Within GGA-PBEsol, a two-dimensional structure of Ga3As3H2 (cell parameters taken from Ga3P3H2) is found to have an orientationally averaged effective hole mass (harmonic average) of 0.152 m0.
NbW2Mo2 (space group Fmm2) was studied in GGA-PBEsol, where its average volume per atom equals 16 Å³ per atom.
Within SevenNet-0 (machine-learned potential), rhombohedral Sb (biaxial ε∥ = -2%, (0001) plane) (remark: without LO-TO splitting) is found to have a maximum zone-center phonon frequency (no LO-TO splitting) of 144 cm^-1. Experiment gives unstrained Sb (A7 (Sb-I), R-3m) a highest zone-centre phonon of 149.8 cm⁻¹ (300 K, Raman spectroscopy).
Within RPBE, Ca2AlTaO6 (space group I4/m) (under 16 GPa) (remark: doubtful) is found to have an orientationally averaged effective hole mass (harmonic average) of 2.093 m0.
HfO2 (space group Pca21) (at 2.5 GPa) was studied in GGA-PBEsol, where its average volume per atom equals 11 Å³ per atom. In experiments on HfO2 (P21/c) at ambient pressure, the volume is 11.53 Å³/atom (diffraction).
TiAl (space group P-6m2) (under 8 GPa) was studied in AM05 (remark: without LO-TO splitting), where its maximum zone-center phonon frequency (no LO-TO splitting) equals 384 cm^-1.
Within LDA+U, SrCaZrTiO6 (space group P-42c) (remark: doubtful: it includes the strain energy of another functional's geometry) is found to have a total energy with respect to the I-4-ordered phase of 13.91 meV/atom.
Within WC, ZnPbS2 (space group R-3m) is found to have a frequency of the lowest Γ-point optical mode (negative values denote imaginary frequencies) of 78.14 cm^-1.
PtS (space group P42/mmc) (+5.4% shear strain between [110] and [001]) was studied in PET-OMAD-S (machine-learned potential), where its frequency of the lowest Γ-point optical mode (negative values denote imaginary frequencies) equals 104.8 cm^-1.
Sn3GeSi2N8 (space group Imm2) was studied in MACE-MPA-0+D3(BJ) (machine-learned potential), where its average volume per atom equals 11 Å³ per atom.
LiMg (space group P-6m2) (biaxial ε∥ = +1.5%, (10-10) plane) was studied in GGA-PBE, where its density of states within about 0.2 eV of the Fermi energy equals 0.473 states/eV per atom, its Fermi velocity averaged over the Fermi surface equals 8.242 10⁵ m/s, its energy difference ΔE with respect to the unstrained lattice equals 0.756 meV/atom and its average in-plane stress (σxx + σyy)/2 (tensile > 0) equals 0.389 GPa.
Within GGA-PBE, SrCaTiSnO6 (space group I-4) (biaxial ε∥ = -0.5%, (100) plane) is found to have a calculated direct band gap of 2.954 eV.
Sc5InN6 (space group C2/m) (biaxial ε∥ = -0.8%, (001) plane) was studied in GGA-PBE, where its unit-cell parameter a equals 16.55 Å, its length of lattice vector b equals 3.198 Å, its cell parameter along the c axis equals 5.592 Å, its density equals 5.027 g/cm3, its average nearest-neighbor distance ⟨dNN⟩ equals 2.234 Å and its distance from indium to the closest atom in its first coordination shell equals 2.304 Å.
Within DFT-LDA, a two-dimensional structure of AsTeCl is found to have a VBM depth below vacuum of 5.7 eV.
Within r2SCAN meta-GGA, RuNiCu3 (space group I4mm) (biaxial ε∥ = -1.6%, (110) plane) is found to have a strain perpendicular to the (110) plane of 2.025 %.
ordered In0.5Ga0.5As (space group P3m1) (biaxial ε∥ = -1.6%, (0001) plane) was studied in r2SCAN meta-GGA, where its average volume per atom equals 25 Å³ per atom.